Crystal  Space group  Method  Remark  Result  experiment
MnCo2Al3  P4/mmm, no. 123  DFT (r2SCAN)  -  average Bader charge of Mn -0.75 e; average Bader charge of Co -2.15 e; average Bader charge of Al 1.69 e  -
Rb3CuNi2F9  C2/m, no. 12  r2SCAN+U  -  density-of-states mass of conduction electrons 4.9 m_e; conduction band effective density of states Nc at 300 K 2.7e+20 cm^-3; splitting between the lowest CB and the next like-spin CB 2.53 eV; effective mass of a hole (m*h) 33 m_e; hole density-of-states effective mass 15 m_e; effective valence band density of states (300 K) 1.5e+21 cm^-3  -
PdPt2Bi  Imma  DFT (r2SCAN)  -  small-sphere absorption in water over the 400–700 nm range 11 μm²/μm³; small-sphere absorption in water over the 700–1350 nm range 3.4 μm²/μm³  -
YIn  Cmcm, no. 63  DFT (r2SCAN)  -  average Bader volume of Y 19.1 Å3; average Bader volume of In 37.5 Å3  -
Ta4Mo3  C2/m  DFT (r2SCAN)  -  average Bader volume of Ta 16.3 Å3; average Bader volume of Mo 17.6 Å3  -
Ca4RhAg  P4/mmm, no. 123  DFT (r2SCAN)  -  Rh 4d orbital occupancy per atom 9.1; occupied Rh 4d band centre relative to EF -1.71 eV; Ag 4d orbital occupancy per atom 9.9; occupied Ag 4d band centre relative to EF -5.30 eV  -
In3Se2S2  C2/m  DFT (r2SCAN)  metallic, and in good metals electrons carry most of the heat  bulk-to-shear modulus ratio 1.67; longitudinal elastic wave velocity (vl) 3.96 km s⁻¹; S-wave velocity VS 2.28 km s⁻¹; Debye-averaged speed of sound 2.53 km s⁻¹; Debye characteristic temperature 262 K; theoretical minimum κL 0.57 W/m-K  -
HoCo3B2  P6/mmm, no. 191  DFT (r2SCAN)  -  average volume per atom 10.6 Å³ per atom  volume 10.99 Å³/atom (diffraction)